{"compound": "ZnLi2Cl4", "space_group": "I-42m", "method": "r2SCAN+rVV10", "total (electronic + ionic) dielectric constant": 4.5}
{"compound": "Ir3Rh2Sr2B4", "space_group": "Fmmm", "method": "DFT (r2SCAN)", "twice the first moment of the Eliashberg function α²F(ω) in r2SCAN [meV²]": 552, "logarithmic average phonon frequency ω_log in r2SCAN [meV]": 26.6}
{"compound": "Au5HgKS4", "space_group": "P2/m", "method": "hybrid DFT (HSE06)", "computed bandgap [eV]": 2.53}
{"compound": "SO3", "space_group": "P2_1/c", "method": "r2SCAN+rVV10", "frequency of the lowest-lying optical mode [1/cm]": 52, "highest Γ-point phonon frequency including LO–TO splitting [1/cm]": 1532, "total hyperbolic bandwidth [1/cm]": 480, "lowest polar transverse optical phonon frequency ωTO [1/cm]": 322}
{"compound": "celestine (SrSO4)", "space_group": "Pnma", "method": "hybrid DFT (HSE06)", "remark": "without LO-TO splitting", "highest phonon wavenumber at q = 0 (without LO–TO splitting) [1/cm]": 1271, "experiment": "highest zone-centre phonon = 1190 cm⁻¹ (295 K, Raman spectroscopy)"}
{"compound": "Mg3BiBr3", "space_group": "Pm-3m", "method": "r2SCAN+rVV10", "crystallographic density Dx [g cm⁻³]": 4.68, "energy relative to competing phases [meV per atom]": 113, "atomization energy per atom [eV/atom]": 2.87}
{"compound": "Sr2Sb2O2S3", "space_group": "C2/m", "method": "r2SCAN+rVV10 with independent particles and HSE06's gap, at long wavelengths", "long-wavelength birefringence in the independent-particle approximation": 1.011, "static refractive index in the independent-particle approximation": 2.88}
{"compound": "ordered Hg0.5Cd0.5I2", "space_group": "P-4m2", "method": "DFT (r2SCAN)", "average in-plane electron effective mass (r2SCAN) [m0]": 0.28}
{"compound": "YLa3", "space_group": "Pm-3m", "method": "r2SCAN+rVV10", "volume [Å³ per atom]": 35.3}
{"compound": "C14 YMg2", "space_group": "P63/mmc", "method": "linear response in PBEsol", "EPC constant λ": 0.47}
{"compound": "Rh2BaC", "space_group": "P4/mmm", "method": "DFT (r2SCAN)", "net spin moment [μB/atom]": 0.00}
{"compound": "Zn2PI", "space_group": "P-4m2", "method": "DFT (r2SCAN)", "volume [Å³ per atom]": 25.4}
{"compound": "BSeBr", "space_group": "Pm", "method": "r2SCAN+rVV10", "E_f [eV/atom]": -0.28}
{"compound": "CsKCdPb", "space_group": "P21/m", "system": "carriers: electrons", "method": "a model fitted to full electron-phonon transport (PBEsol, on bands fitted to HSE06's, with spin-orbit coupling)", "maximum n-type power factor (direction-averaged, from a model fitted to full matrix elements) [μW/(cm K²)]": 12}
{"compound": "YTe2", "space_group": "P4/nmm", "method": "vdW-DF-cx", "volume [Å³ per atom]": 28.4}
{"compound": "RhSb", "space_group": "P6_3/mmc", "method": "r2SCAN+rVV10", "volume [Å³ per atom]": 19.0, "experiment": "RhSb (Pnma): volume = 18.23 Å³/atom (diffraction)"}
{"compound": "AgTeSe", "space_group": "P-3m1", "method": "DFT (PBEsol)", "net spin moment [μB/atom]": 0.00}
{"compound": "Mg2SrSb2", "space_group": "P-3m1", "method": "r2SCAN+rVV10", "lattice contribution to the thermal conductivity at room temperature, maximized over direction (Boltzmann equation, r2SCAN functional) [W m-1 K-1]": 8.27}
{"compound": "ZrRa2Te4", "space_group": "I4/mmm", "method": "r2SCAN+rVV10", "E_f [eV/atom]": -1.54}
{"compound": "GaLiK2F6", "space_group": "Fm-3m", "system": "temperature: 300", "method": "Boltzmann equation in PET-MAD (on a structure that the potential relaxed and DFT didn't)", "Λ at κ_cum/κL = 0.5 (MLP-based phonon BTE, 300 K) [nm]": 7.4}
{"compound": "RbTa(PO4)2", "space_group": "C2/c", "method": "DFT (r2SCAN)", "crystallographic density Dx [g cm⁻³]": 3.97, "energy relative to competing phases [meV per atom]": -17, "atomization energy per atom [eV/atom]": 5.86}
{"compound": "ScCo2Be", "space_group": "Fm-3m", "method": "DFT (r2SCAN)", "volume [Å³ per atom]": 11.7}
{"compound": "BaZnI4", "space_group": "I41/a", "method": "r2SCAN+rVV10", "E_f [eV/atom]": -1.35}
{"compound": "CdPt2Ca2", "space_group": "Immm", "method": "DFT (r2SCAN)", "lowest Drude plasma frequency in any crystal direction [eV]": 4.27, "max. eigenvalue of the ωp tensor [eV]": 5.47, "√⟨v_F²⟩ [10⁵ m/s]": 7.04, "ρλ product [10⁻¹⁶ Ω m²]": 15.0, "product of bulk resistivity and mean free path along the most favourable axis [10⁻¹⁶ Ω m²]": 12.0, "resistivity–mean free path product along the least favorable axis [10⁻¹⁶ Ω m²]": 21.6}